First-principles data

Within r²SCAN, Ni5RuGa6 (Cmmm) is found to have a V/N of 12 A^3/atom.
Within r²SCAN, tetragonal Pd₉Ti₂Zr (P4/mmm) is found to have a V/N of 15 A^3/atom.
Within r2SCAN+rVV10, monoclinic TaTe₂ (C2/m) is found to have a V/N of 28 A^3/atom.
Rh2PtCu (I-4m2) was studied in r²SCAN, where its V/N equals 14 A^3/atom.
monoclinic NpO₆S (P2₁/c) was studied in r2SCAN+U, where its V/N equals 15 A^3/atom.
Within r²SCAN, orthorhombic Ag₈GeS₆ (Pna2₁) is found to have a V/N of 20 A^3/atom. As measured, it has a volume of 19.99 Å³/atom (diffraction).
Within r²SCAN, tetragonal In₃Ca (I4/mmm) is found to have a V/N of 26 A^3/atom.
monoclinic Na₂Cr₂O₇·2H₂O (P2₁) was studied in r²SCAN, where its V/N equals 12 A^3/atom.
Within r²SCAN, orthorhombic TcWTi (Cmcm) is found to have a V/N of 15 A^3/atom.
Within r²SCAN, monoclinic InAg₃Ca₃ (C2/m) is found to have a V/N of 26 A^3/atom.
monoclinic PbAg₂Cs₂F₆ (C2/m) was studied in r²SCAN, where its V/N equals 21 A^3/atom.
rhombohedral AgRbB₂Cl₈ (R-3) was studied in r2SCAN+rVV10, where its V/N equals 23 A^3/atom.
triclinic CsPBr₃ (P-1) was studied in r2SCAN+rVV10, where its V/N equals 35 A^3/atom.
trigonal SnHfScC (P-3m1) was studied in r²SCAN, where its V/N equals 18 A^3/atom.
Within r²SCAN, trigonal KGdSe₂O₈ (P-3m1) is found to have a V/N of 18 A^3/atom.
Within r²SCAN, Ni3PtAl4 (R3) is found to have a V/N of 13 A^3/atom.
hexagonal AlPd₂Sr (P6₃/mmc) was studied in r²SCAN, where its V/N equals 22 A^3/atom.
Li2NiMnTi2O8 (C2/m) was studied in r2SCAN+U, where its V/N equals 10 A^3/atom.
tetragonal Sn₄InMg₃ (P4/mmm) was studied in r²SCAN, where its V/N equals 24 A^3/atom.
Within r2SCAN+rVV10, monoclinic VBaCsS₄ (P2₁/m) is found to have a V/N of 29 A^3/atom.
cubic GaPtPdNi (F-43m) was studied in r²SCAN, where its V/N equals 14 A^3/atom.
tetragonal Rh₂CrS₄ (P4₁22) was studied in r²SCAN, where its V/N equals 17 A^3/atom.
Within r²SCAN, tetragonal PdPbNaF₆ (P4₂nm) is found to have a V/N of 16 A^3/atom.
Within r²SCAN, monoclinic WCaN₃ (C2/m) is found to have a V/N of 14 A^3/atom.
hexagonal Co₃Ti₂Si (P6₃/mmc) was studied in r²SCAN, where its V/N equals 12 A^3/atom.
tetragonal Al₄Pt₃ScLa₂ (P-4m2) was studied in r²SCAN, where its V/N equals 21 A^3/atom.
trigonal CoCu₂Rb₃Cl₉ (P-3m1) was studied in r2SCAN+U, where its V/N equals 23 A^3/atom.
CuSO4·3H2O (Cc) was studied in r²SCAN, where its V/N equals 9 A^3/atom. Experiment gives CuSO4·3H2O (Cc) a volume of 8.83 Å³/atom (100 K, diffraction).
tetragonal Al₂ZnS₄ (P-42m) was studied in r²SCAN, where its V/N equals 21 A^3/atom. Experimentally, Al2ZnS4 (Fd-3m) has a volume of 17.88 Å³/atom (diffraction).
Rb2NbSe3 (P-1) was studied in r2SCAN+rVV10, where its V/N equals 35 A^3/atom.
monoclinic Zn₂Co₃Hf₂ (C2/m) was studied in r²SCAN, where its V/N equals 14 A^3/atom.
Within r2SCAN+rVV10, rhombohedral HfPm₃Na₃S₈ (R-3m) is found to have a V/N of 24 A^3/atom.